Computed values

We ran PBE on manganese ditelluride (space group #205) (-1.5% isotropic strain within the (110) plane) and found that its average volume per atom is 24.1 A^3/atom. Experimentally, unstrained MnTe2 (Pa-3) has a volume of 27.89 Å³/atom (diffraction).
When CrMoB8 (space group #12) is calculated with PET-OMat-S (machine-learned potential), the average volume per atom is 8.0 A^3/atom.
When MnP-type chromium phosphide (+1.5% isotropic strain within the (001) plane) is calculated with LDA, the average volume per atom is 11.7 A^3/atom. Measurements on unstrained CrP (Pnma) find a volume of 12.47 Å³/atom (diffraction).
When 3C-silicon carbide (space group #216) (-1.5% isotropic strain within the (110) plane) is calculated with GFN1-xTB (tight binding), the average volume per atom is 11.0 A^3/atom. In the lab, unstrained SiC (F-43m) shows a volume of 10.35 Å³/atom (diffraction).
When ZrNi4As2 (space group #136) (+1% isotropic strain within the (001) plane) is calculated with PBEsol, the average volume per atom is 13.1 A^3/atom.
We ran PBE on SnVH3 (space group #63) and found that its average volume per atom is 10.1 A^3/atom.
We ran optB88-vdW on ordered W0.5Mo0.5Te2 (space group #11) and found that its average volume per atom is 27.5 A^3/atom.
We ran PET-OMat-S (machine-learned potential) on MnFeNi (space group #156) and found that its average volume per atom is 10.7 A^3/atom.
When boron nitride (space group #187) (-1.6% isotropic strain within the (0001) plane) is calculated with rev-vdW-DF2, the average volume per atom is 8.6 A^3/atom. When unstrained BN (F-43m) is measured, the volume is 5.91 Å³/atom (diffraction).
When MnPtNi6 (space group #225) (+1.5% [001] uniaxial strain) is calculated with PET-OMat-S (machine-learned potential), the average volume per atom is 11.8 A^3/atom.
When LaCuNCl (space group #160) (under an applied pressure of 1.5 GPa) is calculated with PET-MAD-S 1.6 (machine-learned potential), the average volume per atom is 22.4 A^3/atom.
When 3C-BaCrO3 is calculated with PBEsol (remark: not the ground state), the average volume per atom is 11.7 A^3/atom.
When AlCu (space group R-3m) is calculated with r²SCAN, the average volume per atom is 13.3 A^3/atom. As measured, AlCu (C2/m) has a volume of 14.03 Å³/atom (diffraction).
When ordered Cd0.75Zn0.25Te (space group #156) is calculated with PBEsol, the average volume per atom is 32.3 A^3/atom.
We ran PBEsol on InGaAlAs3 (space group Pmm2) (+1.5% uniaxial strain along [001]) and found that its average volume per atom is 24.7 A^3/atom.
When Mg2CdHg3O6 (space group #156) is calculated with PET-OMat-S (machine-learned potential), the average volume per atom is 13.0 A^3/atom.
When ordered CaW0.5Mo0.5O4 (space group #5) (-2.4% [010] uniaxial strain) is calculated with PBE, the average volume per atom is 14.1 A^3/atom.
We ran PBE on HfTiN2 (space group Pmmn) and found that its average volume per atom is 10.7 A^3/atom.
We ran PBE on ordered Hf0.5Ti0.5Si (space group #11) and found that its average volume per atom is 16.1 A^3/atom.
When 4H-Ag (space group P63/mmc) is calculated with r²SCAN, the average volume per atom is 17.3 A^3/atom. In experiments on it, the volume is 18.04 Å³/atom (diffraction).
When ordered Ga0.5Al0.5P (space group #8) (-1.2% [010] uniaxial strain) is calculated with r²SCAN, the average volume per atom is 20.2 A^3/atom.
When gallium (space group #64) is calculated with r²SCAN, the average volume per atom is 19.2 A^3/atom. As measured, it has a volume of 19.47 Å³/atom (diffraction).
We ran MACE-MPA-0 (machine-learned potential) on ordered Zr0.5Hf0.5O2 (space group #166) and found that its average volume per atom is 11.2 A^3/atom.
We ran r²SCAN on BaSrTi2O6 (space group P4/mmm) (+1.2% uniaxial strain along [100]) and found that its average volume per atom is 12.4 A^3/atom.
We ran r²SCAN+rVV10 on boron phosphide (space group #194) and found that its average volume per atom is 16.1 A^3/atom. As measured, BP (F-43m) has a volume of 11.77 Å³/atom (diffraction).
When ordered Cs3Cd0.5Zn0.5Cl5 (space group #121) is calculated with PET-OMat-S (machine-learned potential), the average volume per atom is 37.7 A^3/atom.
When YAgOTe (space group P3m1) is calculated with MACE-MPA-0 (machine-learned potential) (remark: doubtful: it relaxed to a cell whose proportions differ from the given one's by over 8%), the average volume per atom is 23.5 A^3/atom.
We ran PET-OMat-S (machine-learned potential) on Fe2Mo (space group P63/mmc) (+1% biaxial strain in the (10-10) plane) and found that its average volume per atom is 12.3 A^3/atom.
When Ba2SnPbO6 (space group #139) is calculated with r²SCAN, the average volume per atom is 15.0 A^3/atom.
When alpha-cadmium indium selenide (-2.4% [100] uniaxial strain) is calculated with PBEsol, the average volume per atom is 28.2 A^3/atom.
We ran SCAN on SnGeSi (space group Pmm2) (-1.5% uniaxial strain along [001]) and found that its average volume per atom is 25.3 A^3/atom.
When 4H-carbon is calculated with LDA, the average volume per atom is 5.5 A^3/atom. In the lab, C (Fd-3m) shows a volume of 5.67 Å³/atom (323 K, diffraction).